Within RPBE, delta-Ga$_{3}$Ni$_{5}$ (with the a axis shorter than b) is found to have a lattice constant a of 6.8328 Å, a lattice constant b of 7.624 Å and a lattice constant c of 3.7855 Å. As measured, it has a = 6.72, b = 7.53, c = 3.77 Å (diffraction, on the paper's own axes).

epsilon-cobalt monosilicide was studied in DFT (r2SCAN), where its lattice constant a equals 4.382 Å. Measurements on CoSi (P213) find a = 4.447 Å (FeSi type (B20), X-ray diffraction).

wurtzite AlN co-doped with Be (12.5% of cation sites) and Si (12.5% of cation sites) (stress-free, one quasi-random Al36Be6Si6N48 cell) was studied in hybrid DFT (HSE06) (remark: not checked against measurements), where its lattice constant a equals 3.053 Å and its lattice constant c equals 4.894 Å.

polar orthorhombic (Pca21) Hf$_{0.5}$Zr$_{0.5}$O$_{2}$ with Ga on 6.25% of the cation sites and compensating vacancies on 1.56% of the O sites ((001) film at +2% biaxial strain, one quasi-random Hf15Zr15Ga2O63 cell) was studied in DFT-PBEsol (remark: not checked against measurements), where its lattice constant a equals 5.340 Å, its lattice constant b equals 5.123 Å and its lattice constant c equals 4.996 Å.

Within DFT-PBEsol, rocksalt Al$_{0.67}$Sc$_{0.33}$N co-doped with 2.08% Mg on the cation sublattice and 2.08% O on the anion sublattice (stress-free, one quasi-random Al31Sc16MgN47O cell) (remark: not checked against measurements) is found to have a lattice constant a of 4.216 Å.

Within DFT (LDA), wurtzite AlN with 33.3% In on the cation sublattice ((0001) film at +1% biaxial strain, one quasi-random Al32In16N48 cell) (remark: not checked against measurements) is found to have a lattice constant a of 3.252 Å and a lattice constant c of 5.162 Å.

Within DFT (LDA), CaHfO$_{3}$ (perovskite) ((111) film at 0% biaxial strain, space group P21/c, pseudocubic axes a ≤ b ≤ c) (remark: not checked against measurements) is found to have a lattice constant a of 3.916 Å, a lattice constant b of 3.963 Å, a lattice constant c of 3.963 Å, a volume per formula unit of 61.49 Å³, a mean bond angle at the anions that join octahedra of 145.3 degrees and a largest deviation of a cell angle from 90° of 0.7 degrees.

Ta/N co-substituted polar orthorhombic HfO$_{2}$, Ta at 6.25% of the cation sublattice and N at 3.12% of the anion sublattice (stress-free, one quasi-random Hf30Ta2O62N2 cell) was studied in r²SCAN+rVV10 (remark: not checked against measurements), where its lattice constant a equals 5.229 Å, its lattice constant b equals 5.008 Å and its lattice constant c equals 5.042 Å.

Within DFT-PBEsol, molybdenum disilicide in I4/mmm, #139 (C11b structure, under a constant hydrostatic pressure of 4 GPa) is found to have a lattice constant a of 3.172 Å and a lattice constant c of 7.785 Å. Experimentally, MoSi2 (tetragonal, I4/mmm) at ambient pressure has a = 3.197 Å.

Within DFT-PBEsol, layered hexagonal Al$_{0.75}$Sc$_{0.25}$N doped with 16.7 cat% La, held flat (stress-free, one quasi-random Al28Sc12La8N48 cell) (remark: not checked against measurements) is found to have a lattice constant a of 3.569 Å and a lattice constant c of 4.484 Å.

zinc blende Al$_{0.83}$Sc$_{0.17}$N doped with 8.33% In on the cation sites (stress-free, one quasi-random Al36Sc8In4N48 cell) was studied in DFT (r2SCAN) (remark: not checked against measurements), where its lattice constant a equals 4.504 Å.

Within DFT (r2SCAN), K₆ZnBi₅ in Pmmn (b > c > a) (remark: without dispersion, so weakly bound layers or chains may lie too far apart) is found to have a lattice constant a of 5.536 Å, a lattice constant b of 15.342 Å and a lattice constant c of 11.585 Å.

Within r²SCAN+rVV10, SrTiO$_{3}$ (perovskite, 4 f.u. cell, 1 La in place of Sr, 1 Al in place of Ti) (lowest arrangement found, (111) film clamped to the lattice of SrRuO3, space group P1, pseudocubic axes a ≤ b ≤ c) (remark: not checked against measurements; for one orientation of the dopants) is found to have a lattice constant a of 3.879 Å, a lattice constant b of 3.880 Å, a lattice constant c of 3.898 Å, a volume per formula unit of 58.65 Å³, a mean bond angle at the anions that join octahedra of 170.9 degrees and a largest deviation of a cell angle from 90° of 0.9 degrees.

Within r²SCAN+rVV10, bulk rock-salt HfN (stress-free) (remark: not checked against measurements) is found to have a lattice constant a of 4.513 Å.

anatase TiO2 with 2 Al for Ti and 2 Cl for O in 8 formula units (lowest arrangement found, stress-free, space group P-1, the ideal anatase cell's axes a ≤ b) was studied in DFT (LDA) (remark: not checked against measurements), where its lattice constant a equals 3.670 Å, its lattice constant b equals 3.743 Å, its lattice constant c equals 10.844 Å, its volume per formula unit equals 37.11 Å³ and its largest deviation of a cell angle from 90° equals 4.8 degrees.

zinc and tantalum co-doped zinc blende AlN, 8.33 at.% Zn and 4.17 at.% Ta on the cation sublattice (stress-free, one quasi-random Al42Zn4Ta2N48 cell) was studied in DFT-PBEsol (remark: not checked against measurements), where its lattice constant a equals 4.413 Å.

Within DFT (r2SCAN), polar orthorhombic (Pca21) HfO$_{2}$ with Pr on 6.25% of the cation sites and compensating vacancies on 1.56% of the O sites (stress-free, one quasi-random Hf30Pr2O63 cell) (remark: not checked against measurements) is found to have a lattice constant a of 5.277 Å, a lattice constant b of 5.055 Å and a lattice constant c of 5.100 Å.

titanium-doped, cation-deficient ZnO, hexagonal BN-like polymorph with planarity enforced, 2.08% dopant and 2.08% compensating vacancies on cation sites (stress-free, one quasi-random Zn46TiO48 cell) was studied in DFT (r2SCAN) (remark: not checked against measurements), where its lattice constant a equals 3.420 Å and its lattice constant c equals 4.471 Å.

MgPt5As in P4/mmm was studied in DFT (r2SCAN), where its lattice constant a equals 3.949 Å and its lattice constant c equals 7.124 Å.

Within DFT-PBEsol, wurtzite AlN co-doped with Zn (16.7% of cation sites) and Hf (16.7% of cation sites) ((0001) film at +2% biaxial strain, one quasi-random Al32Zn8Hf8N48 cell) (remark: not checked against measurements) is found to have a lattice constant a of 3.283 Å and a lattice constant c of 4.946 Å.

Within DFT (LDA), layered hexagonal ZnO doped with 4.17 cat% Sr, held flat (stress-free, one quasi-random Zn46Sr2O48 cell) (remark: not checked against measurements) is found to have a lattice constant a of 3.400 Å and a lattice constant c of 4.459 Å.

Ruddlesden-Popper Sr2TiO4 with 2 Ba for Sr in 4 formula units (lowest arrangement found, stress-free, space group Pmma, the ideal Ruddlesden-Popper cell's axes a ≤ b) was studied in r²SCAN+rVV10 (remark: not checked against measurements), where its lattice constant a equals 3.907 Å, its lattice constant b equals 3.907 Å, its lattice constant c equals 12.751 Å, its volume per formula unit equals 97.32 Å³ and its mean bond angle at the anions that join octahedra equals 179.1 degrees.

Within DFT-PBEsol, Te-doped polar orthorhombic HfO$_{2}$ (Pca2₁) with Te on 3.12% of cation sites (stress-free, one quasi-random Hf31TeO64 cell) (remark: not checked against measurements) is found to have a lattice constant a of 5.240 Å, a lattice constant b of 5.026 Å and a lattice constant c of 5.048 Å.

Within DFT (r2SCAN), Ba3Ge5 in Cmcm (axes b < a < c) is found to have a lattice constant a of 10.366 Å, a lattice constant b of 8.689 Å and a lattice constant c of 10.385 Å.

Within DFT (LDA), the 8-formula-unit anatase TiO$_{2}$ cell containing 1 Er_Ti and 1 F_O (lowest arrangement found, stress-free, space group Cm, the ideal anatase cell's axes a ≤ b) (remark: not checked against measurements) is found to have a lattice constant a of 3.745 Å, a lattice constant b of 3.784 Å, a lattice constant c of 9.896 Å, a volume per formula unit of 35.05 Å³ and a largest deviation of a cell angle from 90° of 0.6 degrees.

wurtzite GaN with Mg on 4.17% of the cation sites and Zr on 4.17% of the cation sites (stress-free, one quasi-random Ga44Mg2Zr2N48 cell) was studied in hybrid DFT (HSE06) (remark: not checked against measurements), where its lattice constant a equals 3.210 Å and its lattice constant c equals 5.192 Å.

the polar o-phase of Hf$_{0.5}$Zr$_{0.5}$O$_{2}$ (Pca2₁) ((111) film at 0% biaxial strain, one quasi-random Hf16Zr16O64 cell) was studied in DFT-PBEsol (remark: not checked against measurements), where its lattice constant a equals 5.241 Å, its lattice constant b equals 5.035 Å and its lattice constant c equals 5.056 Å.

wurtzite AlN co-doped with Mg (8.33% of cation sites) and Zr (8.33% of cation sites) ((0001) film at +1% biaxial strain, one quasi-random Al40Mg4Zr4N48 cell) was studied in r²SCAN+rVV10 (remark: not checked against measurements), where its lattice constant a equals 3.206 Å and its lattice constant c equals 4.965 Å.

Within DFT (r2SCAN), wurtzite AlN with 16.7% Y on the cation sublattice (stress-free, one quasi-random Al40Y8N48 cell) (remark: not checked against measurements) is found to have a lattice constant a of 3.228 Å and a lattice constant c of 5.084 Å.

Within DFT (r2SCAN), Rh$_{7}$B$_{3}$ in P6$_{3}$mc, #186 is found to have a lattice constant a of 7.455 Å and a lattice constant c of 4.819 Å. In the lab, it shows a = 7.471, c = 4.777 Å (Th7Fe3 type).

Within hybrid DFT (HSE06), wurtzite AlN co-doped with In (16.7% of cation sites) and Y (16.7% of cation sites) (stress-free, one quasi-random Al32In8Y8N48 cell) (remark: not checked against measurements) is found to have a lattice constant a of 3.291 Å and a lattice constant c of 5.202 Å.

Within DFT (r2SCAN), layered hexagonal GaN doped with 33.3 cat% Sc, held flat (clamped to the wurtzite phase's (0001) plane at +1% biaxial strain, one quasi-random Ga32Sc16N48 cell) (remark: not checked against measurements) is found to have a lattice constant a of 3.338 Å and a lattice constant c of 4.792 Å.